Calculated properties

When TiAl2 (Cmmm) at ambient pressure is measured, the volume is 16.09 Å³/atom (diffraction). At the GGA-PBEsol level, HfGa2-type TiAl2 (pressurized to 5 GPa) shows a V/N of 14.9 A^3/atom. According to r2SCAN+D3(BJ), monoclinic F6 N1 Nb1 O2 in C2/m, no. 12 (remark: doubtful) has a V/N of 13.2 A^3/atom. According to r²SCAN, rhombohedral Hg4 Mg3 Se7 in R3m, no. 160 has a V/N of 28.2 A^3/atom. According to GGA-PBEsol, tetragonal In1 Pd6 V1 in P4/mmm, no. 123 (pressurized to 5 GPa) has a V/N of 14.5 A^3/atom.